Calculated properties

Nb2TiVSi4 (niobium titanium vanadium silicide) in No. 25 (-1.2% uniaxial strain along [100]) was studied in PBEsol, where its a-axis length equals 3.230 Å, its cell length b equals 7.854 Å, its unit-cell parameter c equals 4.622 Å, its D_calc equals 5.622 g/cm³, its ⟨dNN⟩ equals 2.563 Å and its minimum first-shell coordination distance d_min of V equals 2.514 Å. Within r2SCAN, Sn3GeSi2N8 in Pm (-0.75% biaxial strain in the (100) plane) is found to have an a-axis length of 8.142 Å, a cell length b of 3.151 Å, a unit-cell parameter c of 8.280 Å, a D_calc of 5.301 g/cm³, a ⟨dNN⟩ of 1.838 Å and a minimum first-shell coordination distance d_min of Ge of 1.826 Å. CoNi7Si3Ge in No. 6 (+1.2% uniaxial strain along [001]) was studied in PBEsol, where its a-axis length equals 4.923 Å, its cell length b equals 3.689 Å, its unit-cell parameter c equals 7.154 Å, its D_calc equals 8.010 g/cm³, its ⟨dNN⟩ equals 2.309 Å and its minimum first-shell coordination distance d_min of Co equals 2.289 Å. Within PBE+D3(BJ), WMoS3Te in No. 156 is found to have an a-axis length of 3.232 Å, a unit-cell parameter c of 12.45 Å, a D_calc of 7.427 g/cm³, a ⟨dNN⟩ of 2.462 Å, a minimum first-shell coordination distance d_min of Te of 2.705 Å and a largest Te–ligand distance in the first coordination shell of 2.705 Å. Within PBEsol, TiTaSi4 (titanium tantalum silicide) in No. 38 is found to have an a-axis length of 3.573 Å, a cell length b of 3.528 Å, a unit-cell parameter c of 13.58 Å, a D_calc of 6.621 g/cm³, a ⟨dNN⟩ of 2.503 Å and a minimum first-shell coordination distance d_min of Ta of 2.609 Å. Tl6SiGeF14 in Cmmm (at 3 GPa) was studied in r2SCAN, where its a-axis length equals 10.85 Å, its cell length b equals 10.89 Å, its unit-cell parameter c equals 5.832 Å, its D_calc equals 7.678 g/cm³, its ⟨dNN⟩ equals 2.114 Å and its minimum first-shell coordination distance d_min of Si equals 1.694 Å. Within PBEsol, Au in Im-3m is found to have an a-axis length of 3.262 Å. Ta4C5 in I4/m (-1% biaxial strain in the (001) plane) was studied in PBE, where its a-axis length equals 6.980 Å, its unit-cell parameter c equals 4.412 Å, its D_calc equals 12.11 g/cm³, its ⟨dNN⟩ equals 2.148 Å, its minimum first-shell coordination distance d_min of C equals 2.144 Å and its largest C–ligand distance in the first coordination shell equals 2.246 Å. Within PBEsol, AgCrSeTe in R3m (-1.5% biaxial strain in the (0001) plane) is found to have an a-axis length of 4.239 Å, a unit-cell parameter c of 20.04 Å, a D_calc of 5.855 g/cm³, a ⟨dNN⟩ of 2.444 Å, a minimum first-shell coordination distance d_min of Te of 2.621 Å and a largest Te–ligand distance in the first coordination shell of 2.759 Å. Within PBE+D3(BJ), NbMoS4 (niobium molybdenum sulfide) in No. 187 (-1.5% uniaxial strain along [11-20]) is found to have an a-axis length of 3.223 Å, a unit-cell parameter c of 11.96 Å, a D_calc of 4.944 g/cm³, a ⟨dNN⟩ of 2.424 Å, a minimum first-shell coordination distance d_min of Nb of 2.442 Å and a largest Nb–ligand distance in the first coordination shell of 2.451 Å. InGaO3 (indium gallium oxide) in No. 140 (at 9 GPa) was studied in PBE, where its a-axis length equals 5.385 Å, its unit-cell parameter c equals 7.344 Å, its D_calc equals 7.253 g/cm³, its ⟨dNN⟩ equals 1.984 Å, its minimum first-shell coordination distance d_min of O equals 1.836 Å and its largest O–ligand distance in the first coordination shell equals 2.231 Å. Within PBE, Nb2Zr2N3 (niobium zirconium nitride) in No. 139 (+2.4% uniaxial strain along [110]) is found to have an a-axis length of 4.571 Å, a unit-cell parameter c of 8.726 Å, a D_calc of 7.477 g/cm³, a ⟨dNN⟩ of 2.177 Å, a minimum first-shell coordination distance d_min of Zr of 2.170 Å and a largest Zr–ligand distance in the first coordination shell of 2.286 Å. Within PBEsol, intermetallic Na2MgSn in No. 194 is found to have an a-axis length of 5.020 Å, a unit-cell parameter c of 9.959 Å, a D_calc of 2.888 g/cm³, a ⟨dNN⟩ of 3.090 Å, a minimum first-shell coordination distance d_min of Sn of 2.898 Å and a largest Sn–ligand distance in the first coordination shell of 2.898 Å. Experiment gives it a = 5.049, c = 10.095 Å (293 K, diffraction). Within PBEsol, CuSbSe2 in No. 166 is found to have an a-axis length of 3.917 Å, a unit-cell parameter c of 18.57 Å, a D_calc of 6.930 g/cm³ and a ⟨dNN⟩ of 2.682 Å. ordered PdSe0.5S1.5 in No. 7 was studied in rev-vdW-DF2, where its a-axis length equals 7.370 Å, its cell length b equals 5.595 Å, its unit-cell parameter c equals 5.685 Å, its D_calc equals 5.498 g/cm³, its ⟨dNN⟩ equals 2.240 Å and its cell angle beta (conventional cell) equals 90.58 deg. Within PBEsol, Co2NiSi6 in C2/m (Immm order) is found to have an a-axis length of 6.523 Å, a cell length b of 11.28 Å, a unit-cell parameter c of 3.769 Å, a D_calc of 5.059 g/cm³ and a ⟨dNN⟩ of 2.297 Å. SrAl2Si2 (strontium aluminum silicide) in No. 164 (+1% uniaxial strain along [0001]) was studied in PBEsol, where its a-axis length equals 4.170 Å, its unit-cell parameter c equals 7.402 Å, its D_calc equals 2.945 g/cm³, its ⟨dNN⟩ equals 2.646 Å, its minimum first-shell coordination distance d_min of Al equals 2.519 Å and its largest Al–ligand distance in the first coordination shell equals 2.592 Å. Experimentally, unstrained SrAl2Si2 (trigonal CaAl2Si2-type, P-3m1) has a = 4.19, c = 7.429 Å (powder XRD). Within PBE+U, CdFe4O7 (cadmium iron oxide) in No. 15 is found to have an a-axis length of 13.53 Å, a cell length b of 9.460 Å, a unit-cell parameter c of 5.654 Å and a cell angle beta (conventional cell) of 107.6 deg. Within PBE, cubic V3Si (-1% biaxial strain in the (111) plane) is found to have an a-axis length of 4.699 Å, a D_calc of 5.792 g/cm³, a ⟨dNN⟩ of 2.419 Å, a minimum first-shell coordination distance d_min of V of 2.350 Å, a largest V–ligand distance in the first coordination shell of 2.928 Å and a lattice strain Δd/d0 of the (111) planes of 1.188 %. As measured, unstrained V3Si (Pm-3n) has a = 4.712 Å and a density of 5.74 g/cm³ (specific gravity). NbV3In2B in Fd-3m was studied in PBE, where its a-axis length equals 12.11 Å. YBa2Cu3O7 in Pmmm (+1% biaxial strain in the (001) plane) was studied in r2SCAN, where its a-axis length equals 3.849 Å, its cell length b equals 3.912 Å, its unit-cell parameter c equals 11.54 Å, its D_calc equals 6.365 g/cm³, its ⟨dNN⟩ equals 2.086 Å and its minimum first-shell coordination distance d_min of O equals 1.848 Å. Measurements on YBa2Cu3O7 (Pmmm) find a = 3.821, b = 3.885, c = 11.676 Å (diffraction, on the paper's own axes). Measurements on unstrained YBa2Cu3O7 (Pmmm) find a density of 6.3 g/cm³ (oxygen content 7-x). Within PBE, intermetallic TaMo in No. 65 (+2.25% biaxial strain in the (100) plane) is found to have an a-axis length of 3.178 Å, a cell length b of 4.766 Å, a unit-cell parameter c of 4.583 Å, a D_calc of 13.25 g/cm³, a ⟨dNN⟩ of 2.788 Å and a minimum first-shell coordination distance d_min of Mo of 2.788 Å. Within PBEsol, ScBi2FeO6 (scandium bismuth iron oxide) in No. 146 (remark: not the ground state) is found to have an a-axis length of 5.641 Å, a unit-cell parameter c of 14.07 Å, a D_calc of 7.899 g/cm³, a ⟨dNN⟩ of 2.055 Å, a minimum first-shell coordination distance d_min of Bi of 2.282 Å and a largest Bi–ligand distance in the first coordination shell of 2.492 Å. Within PBE+D3(BJ), NbW3S7Se in No. 6 (+2% uniaxial strain along [100]) is found to have an a-axis length of 5.667 Å, a cell length b of 3.195 Å, a unit-cell parameter c of 12.03 Å, a D_calc of 7.227 g/cm³, a ⟨dNN⟩ of 2.426 Å and a minimum first-shell coordination distance d_min of Se of 2.533 Å.